{"formula": "Si7C", "sg": "P-43m, no. 215", "xc": "GFN1-xTB (tight binding)", "density of states within about 0.4 eV of the Fermi energy [states/eV per atom]": 0.213, "ΔH_mix from the Fd-3m end members C and Si [meV/atom]": 172.7}
{"formula": "intermetallic AgCu5Sn2", "sg": "Amm2, no. 38", "case": "Au atom occupying a Cu lattice site (site 1 of 3), Au doping level: 5%", "xc": "DFT (PBEsol)", "density of states within about 0.4 eV of the Fermi energy [states/eV per atom]": 0.261}
{"formula": "zirconium titanium silicide (Zr3Ti2Si3)", "sg": "P63/mcm, no. 193", "case": "neutral interstitial B atom, simulation box of 32 atoms", "xc": "DFT (PBEsol)", "density of states within about 0.4 eV of the Fermi energy [states/eV per atom]": 0.607}
{"formula": "cobalt gold silicide (CoAuSi2)", "sg": "Pmn21, no. 31", "case": "neutral Si-on-Au antisite, simulation box of 32 atoms", "xc": "DFT (PBEsol)", "density of states within about 0.4 eV of the Fermi energy [states/eV per atom]": 0.397}
{"formula": "YGa2", "sg": "P6/mmm", "xc": "DFT (PBE)", "density of states within about 0.4 eV of the Fermi energy [states/eV per atom]": 0.448}
{"formula": "palladium silicide (Pd2Si)", "sg": "P31m, no. 157", "case": "Bi atom occupying a Si lattice site (site 2 of 2), 1 in every 9 substituted", "xc": "r2SCAN+rVV10", "density of states within about 0.4 eV of the Fermi energy [states/eV per atom]": 0.182}
{"formula": "L21 AlFe2Mn", "case": "Co atom occupying a Fe lattice site, 1 in every 16 substituted", "xc": "r2SCAN meta-GGA", "remark": "not the ground state", "density of states within about 0.4 eV of the Fermi energy [states/eV per atom]": 0.924, "near-EF spin polarization [%]": -46.08, "net spin magnetic moment per cell [μB]": 61.34, "maximum atom-resolved spin moment [μB]": 2.927}
{"formula": "Mo", "xc": "SCAN", "density of states within about 0.4 eV of the Fermi energy [states/eV per atom]": 0.567, "Drude plasma energy ħω_p averaged over directions [eV]": 8.789, "directionally averaged resistivity–mean free path product [10⁻¹⁶ Ω m²]": 6.194, "experiment": "plasma energy 7.46 eV (Drude fit by eye to infrared optical constants); Mo (Im-3m): product of resistivity and mean free path 7.7 10⁻¹⁶ Ω m² (film, 295 K, by Fuchs' model, Fuchs-Sondheimer fit of resistivity against thickness)"}
{"formula": "hafnium zirconium nitride (HfZrN2)", "sg": "Pm, no. 6", "case": "B atom occupying a N lattice site (site 1 of 6), 1 in every 12 substituted", "xc": "r2SCAN meta-GGA", "density of states within about 0.4 eV of the Fermi energy [states/eV per atom]": 0.288}
{"formula": "intermetallic Au2In3Sn", "sg": "R3m, no. 160", "case": "Cd atom occupying a Sn lattice site, 1 in every 4 substituted", "xc": "DFT (PBEsol)", "density of states within about 0.4 eV of the Fermi energy [states/eV per atom]": 0.343}
{"formula": "ScAgGe", "sg": "P-62m", "case": "As substituting for Ge (next to 3 Ag and 6 Sc), 1 in 9", "xc": "revTPSS", "density of states within about 0.4 eV of the Fermi energy [states/eV per atom]": 0.273}
{"formula": "lithium actinium mercury germanide (LiAc4HgGe2)", "sg": "R-3m, no. 166", "xc": "rev-vdW-DF2", "density of states within about 0.4 eV of the Fermi energy [states/eV per atom]": 0.889}
{"formula": "Pt", "case": "neutral interstitial N atom, simulation box of 27 atoms", "xc": "DFT (PBEsol)", "remark": "doubtful", "density of states within about 0.4 eV of the Fermi energy [states/eV per atom]": 1.276}
{"formula": "GeSb2Se2Te2", "sg": "R-3m, no. 166", "case": "P atom occupying a Se lattice site, 1 in every 8 substituted", "xc": "DFT-LDA", "density of states within about 0.4 eV of the Fermi energy [states/eV per atom]": 0.326}
{"formula": "intermetallic AgAl3", "sg": "P4/mmm, no. 123", "case": "Si atom occupying an Al lattice site (next to 4 Ag and 8 Al), 4.17% Si-doped, under -1% (001) epitaxial strain", "xc": "DFT-LDA", "density of states within about 0.4 eV of the Fermi energy [states/eV per atom]": 0.313}
{"formula": "FeB-type YNi", "sg": "Pnma", "xc": "DFT-LDA", "density of states within about 0.4 eV of the Fermi energy [states/eV per atom]": 0.756}
{"formula": "vacancy-ordered double perovskite Cs2WCl6", "sg": "Fm-3m", "case": "S substituting for Cl, 1 in 24", "xc": "DFT (PBE)", "remark": "doubtful", "density of states within about 0.4 eV of the Fermi energy [states/eV per atom]": 0.700}
{"formula": "SnTaS2Se2", "sg": "P3m1, no. 156", "case": "Cl atom occupying a Se lattice site (next to 3 Ta), Cl doping level: 25%", "xc": "LDA (VWN)", "density of states within about 0.4 eV of the Fermi energy [states/eV per atom]": 0.345}
{"formula": "intermetallic TiRuNiAl", "sg": "P4mm, no. 99", "xc": "RPBE", "density of states within about 0.4 eV of the Fermi energy [states/eV per atom]": 0.454}
{"formula": "GaInAsSb", "sg": "R3m, no. 160", "case": "biaxially strained by +1.5% in the ordered crystal's own (0001) plane", "xc": "DFT-LDA", "density of states within about 0.4 eV of the Fermi energy [states/eV per atom]": 0.115}
{"formula": "beta1-ZnNi", "sg": "P4/mmm, no. 123", "xc": "DFT (PBEsol)", "density of states within about 0.4 eV of the Fermi energy [states/eV per atom]": 0.357}
{"formula": "CSi3", "sg": "C2/m, no. 12", "xc": "DFT (PBEsol)", "density of states within about 0.4 eV of the Fermi energy [states/eV per atom]": 0.138}
{"formula": "intermetallic PtNiCu2Al4", "sg": "Pmm2, no. 25", "xc": "DFT (PBE)", "density of states within about 0.4 eV of the Fermi energy [states/eV per atom]": 0.255}
{"formula": "intermetallic Ag3Au2InSn2", "sg": "Pm, no. 6", "case": "Pd atom occupying an Ag lattice site (12-fold site), Pd doping level: 16.7%", "xc": "DFT (PBE)", "remark": "doubtful", "density of states within about 0.4 eV of the Fermi energy [states/eV per atom]": 0.309}
{"formula": "intermetallic Cu2GaBi", "sg": "P-6m2, no. 187", "xc": "AM05", "remark": "doubtful", "density of states within about 0.4 eV of the Fermi energy [states/eV per atom]": 0.307}
{"formula": "ZrAl3-type Pd3Tl", "sg": "I4/mmm", "case": "neutral Tl-on-Pd antisite (site 3 of 3), 32-atom cell", "xc": "r2SCAN+D3(BJ)-ATM", "density of states within about 0.4 eV of the Fermi energy [states/eV per atom]": 0.340}
{"formula": "chromium iron nitride (CrFeN2)", "sg": "P3m1, no. 156", "xc": "DFT (PBE)", "density of states within about 0.4 eV of the Fermi energy [states/eV per atom]": 0.729, "near-EF spin polarization [%]": 3.79, "maximum atom-resolved spin moment [μB]": 1.722}
{"formula": "NbMoS2Se2", "sg": "P-6m2", "case": "Sb substituting for Mo, 1 in 4", "xc": "DFT-LDA", "remark": "doubtful", "density of states within about 0.4 eV of the Fermi energy [states/eV per atom]": 0.563}
{"formula": "Chevrel-phase Mo6BaS8", "case": "neutral S vacancy (4-fold site), simulation box of 30 atoms", "xc": "r2SCAN meta-GGA", "remark": "doubtful: the cells may differ in a second way, such as a distortion that only some of them made, so their differences needn't come from the stated change", "density of states within about 0.4 eV of the Fermi energy [states/eV per atom]": 0.396}
{"formula": "intermetallic Li4AgCuBi2", "sg": "R3m, no. 160", "case": "neutral Li-on-Ag antisite, simulation box of 32 atoms", "xc": "DFT (PBE)", "density of states within about 0.4 eV of the Fermi energy [states/eV per atom]": 0.094}
{"formula": "hafnium carbide (Hf6C5)", "sg": "C2/m, no. 12", "case": "neutral Hf vacancy (site 2 of 2), simulation box of 33 atoms", "xc": "DFT (PBEsol)", "density of states within about 0.4 eV of the Fermi energy [states/eV per atom]": 0.293}
{"formula": "Ti4CN3", "sg": "Cmmm, no. 65", "xc": "r2SCAN meta-GGA", "density of states within about 0.4 eV of the Fermi energy [states/eV per atom]": 0.352}